trigonal Te2 Tl1 Zr1 (P-3m1, #164) by r²SCAN => density 7.36 g/cm³, energy above competing phases -7 meV/atom, cohesive energy 3.91 eV/atom, states at Fermi level 0.45 per eV per atom
pyrochlore Pb2Ta2O7 (Fd-3m, #227) by r²SCAN => density 9.58 g/cm³, energy above competing phases 71 meV/atom, cohesive energy 6.22 eV/atom
orthorhombic Lu1 Pt2 Si1 (Pnma, #62) by GGA-PBEsol => energy of formation -1.19 eV/atom
cubic Nb1 Se4 Tl3 (I-43m, #217) by HSE => computed band gap 2.63 eV
K3InAs2 (Ibam), (010) surface by r2SCAN+rVV10 => surface energy 0.27 J/m2
Am2CoAl4Ge2 (I4/mmm) by r²SCAN => shear modulus 52 GPa, Young's modulus 128 GPa
LaY3O6 (Ia-3) by GGA-PBEsol => density 5.40 g/cm³, energy above competing phases 24 meV/atom
Ba2ZnTeO6 (C2/m) by r2SCAN+rVV10 => energy of formation -2.29 eV/atom
1T-GeTe2 (P-3m1, #164) by r2SCAN+rVV10 => energy of formation 0.08 eV/atom
rhombohedral Mg1 Si5 Sn18 Zr30 (R-3m, #166) by r²SCAN => shear modulus 75 GPa, Young's modulus 185 GPa
pyrochlore Cu2Hg2SF6 by r2SCAN, with the LDA for the positron => positron lifetime in the perfect crystal 158.8 ps
orthorhombic Cs1 Cu1 Se3 Zr1 (Cmcm, #63) by r²SCAN => volume 27.1 Å³/atom; vs experimental value: volume = 26.32 Å³/atom (153 K, diffraction)
(001) orthorhombic Al1 Ca3 Sb3 surface (Pnma, #62) by r²SCAN => surface energy 0.53 J/m2
trigonal C1 N1 Ti6 (P-31c, #163) by a calculation of the electrons' pair interaction (RPA screening on LDA's bands) => screened Coulomb repulsion μ 0.39
orthorhombic Cd1 Cs1 Lu1 Te3 (Cmcm, #63) by HSE => net moment 0.00 μB/atom
cubic Ba6 Na2 Ni1 (Fm-3m, #225) by r²SCAN => energy of formation 0.00 eV/atom